AuAg$_{12}$In$_3$ (Pmmm) was studied in LDA, where its density of states within about 0.4 eV of the Fermi level equals 0.299 states/eV per atom.
Within PBE, Li$_2$CoCl$_4$ (Cmmm) (+0.5% uniaxial strain along [010]) is found to have a net magnetic moment of 0.43 μB/atom. Measurements on unstrained Li2CoCl4 (Cmmm) find a saturation moment per atom of 0.34 μB (powder, in a saturating field, 2.5 K, SQUID magnetisation at 70 kOe).
Sn$_3$Si$_5$C$_4$Ge$_4$ (Pm) was studied in PBEsol, where its density of states within about 0.4 eV of the Fermi level equals 0.291 states/eV per atom.
GaAlSb2 (P-4m2) (-1% biaxial strain in the (001) plane) was studied in RPBE (remark: without LO-TO splitting), where its highest zone-center phonon frequency equals 317 cm-1.